Formula  Space group  System  Theory  Remark  Result  measured
MgNi3F8  R-3m, no. 166  ultrathin sheet, thickness 1 layer  r2SCAN+rVV10  -  mean NN distance 1.999 Å; thickness between the outermost atoms 1.965 Å; unit-cell parameter a 6.080 Å  -
Mg2Sc2Au2AgZn  P-4m2, no. 115  neutral Sc on the Ag site (Sc_Ag), 32-atom cell, chemical potentials of the pure elements  r2SCAN+SOC  doubtful: it includes the strain energy of another functional's geometry  E_f 0.79 eV  -
silver gallium diselenide (AgGaSe2)  P-4m2, no. 115  -  r2SCAN  -  unit-cell parameter a 3.955 Å; c-axis lattice parameter 6.347 Å; density ρ 5.613 g/cm^3; mean NN distance 2.489 Å; mean separation ⟨d⟩ between selenium and its 4 closest neighbors 2.538 Å  AgGaSe2 (chalcopyrite, I-42d): density = 5.84 g/cm³ (X-ray)
PdTl2F6  P-3m1  (10-10) surface, 10.2 Å film  PBEsol  -  electron affinity χ 4.99 eV  -
Ca3Mg2Al (110) surface  P4/mmm, no. 123  film thickness 10.8 Å  r2SCAN  -  density of electronic states g(E) within roughly 0.2 eV on either side of the Fermi level 0.765 states/eV per atom  -
hexagonal zirconium monoxide  -  Sb-on-Zr substitution (Sb_Zr) (6-fold site), 5.56% Sb substitution  HSE06  -  density of electronic states g(E) within roughly 0.4 eV on either side of the Fermi level 0.081 states/eV per atom  -
BaSeS  Cmcm  -  HSEsol  -  computed E_gap 1.80 eV  -
GdZnSn2  P4/nmm, no. 129  -  MACE-MPA-0 (machine-learned potential)  -  V/N 23.9 Å³/atom  -
Sc2InAlN4  Cmmm, no. 65  Ca-on-Sc substitution (Ca_Sc), on 1 of 8 sublattice sites  r2SCAN  -  energy of substitution 3.84 eV  -
2H-YCuO2  P63/mmc, no. 194  Bi-on-Cu substitution (Bi_Cu), on 1 of 8 sublattice sites  r2SCAN  -  unit-cell parameter a 3.521 Å; c-axis lattice parameter 11.63 Å; mean distance between the dopant and its 2 nearest neighbours 2.245 Å; relative change in volume per atom 2.009 %  -
In4Sb4Se3S  Cm, no. 8  -  HSE06+D3  -  electron effective mass 0.38 mₑ  -
CuI  -  sheet  HSE06  -  electron affinity χ 2.15 eV  -
Mg4FeRh5  P4/mmm  -  HSE06  -  density of electronic states g(E) within roughly 0.4 eV on either side of the Fermi level 0.291 states/eV per atom; spin polarisation of the electronic states near the Fermi level 0.48 %; maximum spin magnetic moment on a single atom 3.705 Bohr magnetons  -
NiAg2Cu3Ir  Cm, no. 8  -  PBEsol  -  V/N 13.2 Å³/atom  -
LaIr2Al3 (110) surface  Cmcm, no. 63  film thickness 18.5 Å  HSE06  -  work function Φ 3.22 eV  -
AgAl  Pmmn, no. 59  -  PBEsol  -  V/N 16.1 Å³/atom  AgAl (R-3m): volume = 17.18 Å³/atom (diffraction)